First-principles data

TiSe2 [#60] / r²SCAN / onset of strong absorption (10 per μm): 0.805 eV / reflectance at 589 nm: 48.78 % / refractive index at 589 nm: 3.128 / extinction coefficient at 589 nm: 2.718 / refractive index at 193 nm: 0.988 / extinction coefficient at 193 nm: 1.351 [experiment: TiSe2 (P-3m1): refractive index 5.92]
beta-O, (0001) biaxial strain, ε = +1% / HSE06+D3 / net magnetic moment: 1.00 μB per atom
SnCdK2I6 [#146], (0001) biaxial strain, ε = -2% / GLLB-SC / mean electron effective mass: 0.36 electron masses
Ti5TaO12 [#12] / PET-OMat-S (machine-learned potential) / shear modulus (Hill average): 104.1 GPa / Young's modulus (Hill average): 267.9 GPa / Poisson's ratio (Hill average): 0.287 / longitudinal speed of sound in a polycrystal: 8.218 km/s / transverse speed of sound in a polycrystal: 4.495 km/s / elastic Debye temperature: 671.8 K
TiCuInCl6 [#149], (0001) biaxial strain, ε = -1.5% / GGA-PBEsol / computed smallest direct gap: 0.360 eV
GaFeZr2C [#123] / PET-OMat-S (machine-learned potential) (remark: not the ground state) / shear modulus (Hill average): 50.78 GPa / Young's modulus (Hill average): 135.7 GPa / elastic constant C11: 271.2 GPa / elastic constant C12: 76.98 GPa / elastic constant C13: 79.56 GPa / elastic constant C33: 228.4 GPa
C2H7NS [#9], external pressure of 1.5 GPa / r2SCAN+D3(BJ) / volume: 8.6 Å³ per atom [experiment: C2H7NS (Cc) at ambient pressure: volume 9.54 Å³/atom (193 K, diffraction)]
Fe5Ta4Ti [#123], (001) biaxial strain, ε = -1.2% / GGA-PBEsol / lattice constant a: 2.969 Å / lattice constant c: 15.26 Å / density: 12.98 g/cm³ / mean distance to the nearest neighbour: 2.590 Å / shortest distance from Fe to its first shell of neighbours: 2.555 Å / longest distance from Fe to its first shell of neighbours: 3.071 Å
Ta8Nb3 [C2/m], at 1.5 GPa / r²SCAN / longest distance from Nb to its first shell of neighbours: 2.864 Å / change in volume: -0.750 %
AlZnHf2 [#38] / r²SCAN / density: 10.09 g/cm³ / mean distance to the nearest neighbour: 2.695 Å / lattice constant a: 4.141 Å / lattice constant b: 3.289 Å / lattice constant c: 10.86 Å / shortest distance from Zn to another atom: 2.536 Å
Sn4Pb4S2Te5Se [#10] / GGA-PBEsol / formation energy: -0.38 eV per atom
Pd2PtCoSi5 [#156], -1.5% strain applied along the [0001] axis / r2SCAN+SOC / volume: 15.2 Å³ per atom
IrTi [#123] / MACE-MPA-0 (machine-learned potential) / volume: 14.9 Å³ per atom [experiment: volume 15.21 Å³/atom (diffraction)]
Ga3InN3Sb [#8], (001) biaxial strain, ε = -2.4% / SevenNet-l3i5 (machine-learned potential) / energy relative to the unstrained cell: 3.335 meV/atom / mean in-plane stress, positive in tension: -1.154 GPa
GeSi2C2Sn [#119] / GGA-PBEsol / lattice constant a: 3.473 Å / lattice constant c: 15.22 Å / density: 4.911 g/cm³ / mean distance to the nearest neighbour: 2.072 Å
Ge5Si10C [#156], (0001) biaxial strain, ε = +2% / HSE06 / density of states within about 0.4 eV of the Fermi level: 0.029 states/eV per atom
YbI2 [#58], shear strain of +5.4% between the [001] and [100] directions / HSE06 / mean distance to the nearest neighbour: 3.097 Å / shortest distance from I to its first shell of neighbours: 3.097 Å / longest distance from I to its first shell of neighbours: 3.153 Å
AuPt4Tb [#216] / HSE06 / computed band gap: 0.00 eV
Cu2AgS2O10 [#12], -3% strain applied along the [010] axis / GGA-PBEsol (remark: doubtful: two programs disagree under PBEsol) / reflectance at 589 nm: 11.47 %
ZrNaPO5 [#15] / HSE06 / computed smallest direct gap: 5.913 eV
SnMg2Se4 [#121] / SG4 / elastic Debye temperature: 173.6 K
U3O8 [#65], (010) biaxial strain, ε = +2.25% / GGA-PBEsol / largest spin moment on one atom: 0.656 μB / energy relative to the unstrained cell: 17.21 meV/atom / mean in-plane stress, positive in tension: 7.713 GPa
RuCoIr2Si2 [#156] / r²SCAN / density: 12.90 g/cm³ / mean distance to the nearest neighbour: 2.413 Å / lattice constant a: 4.028 Å / lattice constant c: 11.00 Å / mean distance from the Ru site to its first shell of neighbours: 2.728 Å
Fe [#166] / OFR2 / volume: 9.8 Å³ per atom [experiment: Fe (Im-3m): volume 11.77 Å³/atom (300 K, diffraction)]
Hg4MgSeTe4 [#44] / r2SCAN+rVV10 / volume: 33.0 Å³ per atom
Sc2S3 [#70], +0.8% strain applied along the [001] axis / SevenNet-l3i5 (machine-learned potential) / energy relative to the unstrained cell: 0.402 meV/atom / uniaxial stress, positive in tension: 0.746 GPa
Zr2NbSiC4 [#156], at the lattice parameters of NbTi2SiC4 / GGA-PBEsol / density of states within about 0.2 eV of the Fermi level: 0.316 states/eV per atom
CdCu4S5 [I-4], on the lattice of MnCu4S5 / GGA-PBEsol / computed band gap: 0.00 eV
C17H22B10 [#2], external pressure of 2 GPa / PBE0 / computed band gap: 3.25 eV
KCuSe [P4/nmm] / MS2 / mean electron effective mass: 0.15 electron masses
Tl4CdHgSi2Te8 [P-42m] / GW (G0W0 from r2SCAN) (remark: doubtful) / extinction coefficient at 589 nm: 0.623
PbNa2SiSe4 [#121] / MGGAC / computed band gap: 1.16 eV